DFT results

compound; symmetry; case; theory; calculated band gap [eV]; lab value
RuPd5; P-62m; +1.5% uniaxial strain along [11-20]; r2SCAN; 0.0; -
rhombohedral Al2As7Ga4In; R3m, #160; using the InGa4Al2P7 cell parameters; HSE06; 1.5; -
rhombohedral O8PSr3V; R3m, #160; under 5 GPa; r2SCAN+D3(BJ)-ATM; 4.4; -
orthorhombic Cd2MgO4Zn; Imma, #74; -; evGW0@r2SCAN; 1.9; -
tetragonal LaN2SbY; I4mm, #107; -; LDA; 0.0; -
BaGe2; P-3m1; -; r2SCAN; 0.0; BaGe2 (orthorhombic, Pnma): band gap = 1.0 eV
tetragonal Al3MoY4; I4/mmm, #139; using the Sc4MoAl3 cell parameters; HSE06; 0.0; -
monoclinic AuClI2Rb4; P2/m, #10; using the Cs4AuI2Cl cell parameters; PBEsol+D3; 3.3; -
orthorhombic La3PS2; Immm, #71; using the Y3PS2 cell parameters; HSE06; 0.0; -
hexagonal BCaMg2N3; P63/mmc, #194; biaxially strained by -1.5% in the (0001) plane; HSE12; 1.2; -
tetragonal Al2LaPt5; I4/mmm, #139; -; HSE06; 0.0; -
double perovskite Sr2AlTaO6; Fm-3m; +1.2% uniaxial strain along [001]; BEEF-vdW; 3.6; -
monoclinic Bi2OS2; C2/m, #12; -; HSE06+D3(BJ); 1.9; Bi2OS2 (P4/nmm): optical gap = 0.99 eV (from a Tauc plot that assumes a direct transition, at an unstated temperature, by diffuse reflectance, on a powder)
tetragonal calcium tungstate; I41/a, #88; ε_[001] = +3%, uniaxial; GLLB-SC; 6.7; -
tetragonal Al6AsP5; P-4m2, #115; ε_[001] = -1.6%, uniaxial; RS-DDH; 2.1; -
orthorhombic BePbS2; Pmc21, #26; -; vdW-DF3-opt1; 0.7; -